Simulation summary

Within r2SCAN+rVV10, the (10-10) surface of NiAs-type CoS in P63/mmc (14.3 Å film) is found to have a vacuum work function of 5.33 eV. When CoS (P63/mmc) is measured, the work function is 4.21 eV (powder, UPS).
Within r2SCAN, the (001) surface of Li2TeS3 in P21/c (7.7 Å film) (remark: doubtful: it includes the strain energy of another functional's geometry) is found to have a surface energy γ of 0.21 J m-2.
Within LDA, Ti8Si2C3N in Cm, monoclinic is found to have an electronic DOS in a window of about ±0.4 eV centered on the Fermi energy of 0.464 states/eV per atom and a formation energy referenced to the Cmcm phases of Ti4SiN2 and Ti4SiC2 of -7.474 meV/atom.
A Hf dopant on a Cu site in rhombohedral perovskite LaCuO3 (1 in 8) was studied in PBEsol+DMFT, where its highest long-lived on-site d-electron moment in the paramagnetic (PM) phase equals 0.389 Bohr magnetons and its largest instantaneous d-shell magnetic moment equals 0.978 Bohr magnetons.
Within SOGGA, a Zr dopant on a Sc site in a sheet of ScSe2 (1 in 12) (remark: doubtful: it includes the strain energy of another functional's geometry) is found to have a substitution energy E_sub of 0.74 eV.
A neutral Mg-site vacancy in MgBe2N2 in P-3m1, trigonal (45-atom cell) was studied in mBJ (remark: doubtful: the moment doesn't fit the electron count, so bands are partly filled on this k-mesh), where its total magnetic moment per cell equals 0.601 Bohr magnetons and its maximum site-projected spin moment equals 0.035 Bohr magnetons.
Within HSE06, Ba3SrPd4Te4 in C2, monoclinic is found to have a formation energy referenced to the I41md phases of BaPdTe and SrPdTe of 4.277 meV/atom.
Within PBEsol, Zn substituting for Ru (site 2 of 2) in 9R-BaRuO3 in R-3m (1 in 6) is found to have an electronic DOS in a window of about ±0.4 eV centered on the Fermi energy of 0.591 states/eV per atom.
Within r2SCAN, a (001)-oriented surface of YTiF6 in Fm-3m, cubic (4.1 Å film) (remark: doubtful: the reference from which the result counts may be unsound) is found to have a surface energy γ of 0.65 J m-2.
Within HSE06, MgVO3 in Cmcm, orthorhombic is found to have a V/N of 13.8 Å^3/atom. As measured, MgVO3 (Cmmm) has a volume of 13.88 Å³/atom (diffraction).
Within r2SCAN, CoAgCu3 in I4mm is found to have an electronic DOS in a window of about ±0.4 eV centered on the Fermi energy of 0.451 states/eV per atom, a near-EF spin polarization of -42.50 % and a maximum site-projected spin moment of 1.937 Bohr magnetons.
Within BLYP, a Rh dopant on a Si site in Hf2Si in I4/mcm, tetragonal (1 in 8) (remark: doubtful: it includes the strain energy of another functional's geometry) is found to have a substitution energy E_sub of 0.47 eV.